First-principles data

Within HSE06, Ir2Pt2Ni3Al7 [P4/mmm] is found to have an energy of formation of -0.95 eV/atom.
Pb3SiC [Cm] was studied in MS-B86bl (remark: doubtful: it includes the strain energy of another functional's geometry), where its energy of formation equals 0.79 eV/atom.
Within MACE-MPA-0 (machine-learned potential), Sc3Y2Ga2N7 [R3m] is found to have an energy of formation of -1.28 eV/atom.
Within vdW-DF2, ordered Cd0.375Zn0.625S0.75Te0.25 [P3m1] (remark: doubtful: it includes the strain energy of another functional's geometry) is found to have an energy of formation of -0.68 eV/atom.
Ag5Cu2Au [Amm2] was studied in MACE-MPA-0 (machine-learned potential), where its energy of formation equals 0.04 eV/atom.
Al4Pb [P-3m1] was studied in MACE-MPA-0 (machine-learned potential), where its energy of formation equals 0.21 eV/atom.
Within RPA@r²SCAN, ordered Cd0.5Zn0.5Pd [Fm-3m] is found to have an energy of formation of -0.53 eV/atom.
Ti3Cu4 [I4/mmm] was studied in LDA, where its energy of formation equals -0.14 eV/atom. Experimentally, it has a formation enthalpy of -68 kJ/mol (calorimetry).
PbMg3SeTe3 [Pmm2] was studied in PBEsol, where its energy of formation equals -0.69 eV/atom.
LiBrF6 [R-3m] was studied in HSE06, where its energy of formation equals -1.30 eV/atom.
InAl2BP4 [Cm] was studied in PBEsol, where its energy of formation equals -0.21 eV/atom.
HfMn4Zn [F-43m] was studied in PET-OMat-S (machine-learned potential), where its energy of formation equals -0.10 eV/atom.
ordered In0.4Al0.6As0.8Sb0.2 [Imm2] was studied in WC, where its energy of formation equals -0.28 eV/atom.
Cu3SbS4 [P-43m] was studied in PET-MAD-S 1.6 (machine-learned potential), where its energy of formation equals -0.03 eV/atom. Experimentally, Cu3SbS4 (I-42m) has a formation enthalpy of -200 kJ/mol (298 K, EMF).
Within r2SCAN, Ag3Cu3Sn2 [R3m] is found to have an energy of formation of 0.11 eV/atom.
Within PBEsol, HgS [R3m] is found to have an energy of formation of -0.17 eV/atom. In the lab, HgS (α (cinnabar), P3121) shows a formation enthalpy of -58.2 kJ/mol (298 K).
Within LDA, K2CaPbI6 [Fm-3m] (remark: doubtful: it includes the strain energy of another functional's geometry) is found to have an energy of formation of -1.53 eV/atom.
Within PBEsol, CsLaCdSe3 [Cmcm] is found to have an energy of formation of -1.40 eV/atom.
Within PET-MAD-S 1.6 (machine-learned potential), SnPbSeTe [P4/nmm] (remark: doubtful: it includes the strain energy of another functional's geometry) is found to have an energy of formation of -0.47 eV/atom.
Mg3YLu2Pd2Au [Amm2] was studied in PET-OMat-S (machine-learned potential), where its energy of formation equals -0.68 eV/atom.
Zr2MnPt9 [P4/mmm] was studied in PBEsol, where its energy of formation equals -0.82 eV/atom.
Pb2Sn2MgCdTe6 [C2] was studied in HSE06 (remark: doubtful: it includes the strain energy of another functional's geometry), where its energy of formation equals -0.45 eV/atom.
MnPtO4 [C2/m] was studied in HSE06+D3(BJ) (remark: doubtful: it includes the strain energy of another functional's geometry), where its energy of formation equals -0.96 eV/atom.
Within r2SCAN, Sc4GeSe3 [P2/c] is found to have an energy of formation of -1.67 eV/atom.
Within WC, HfRh5 [Cmmm] (remark: doubtful: it includes the strain energy of another functional's geometry) is found to have an energy of formation of -0.47 eV/atom.
Ru6Rh6CuNi3 [Fmm2] was studied in PBEsol, where its energy of formation equals 0.09 eV/atom.
MoPt3 [R-3m] was studied in RPA@r²SCAN, where its energy of formation equals -0.19 eV/atom.
BiInS3 [Cmc21] was studied in optB88-vdW (remark: doubtful: it includes the strain energy of another functional's geometry), where its energy of formation equals -0.61 eV/atom.
HfTiS4 [I-4] was studied in PBEsol, where its energy of formation equals -1.12 eV/atom.
Within PET-OMat-S (machine-learned potential), ScSi2 [I4/mmm] is found to have an energy of formation of -0.29 eV/atom.
Ca4Ti3O10 [I4/mmm] was studied in HSE06, where its energy of formation equals -3.25 eV/atom. Measurements on Ca4Ti3O10 (Pbca) find a formation enthalpy of -5671.7 kJ/mol (298 K).
Within BEEF-vdW, Sc4As3S [Cmmm] is found to have an energy of formation of -1.50 eV/atom.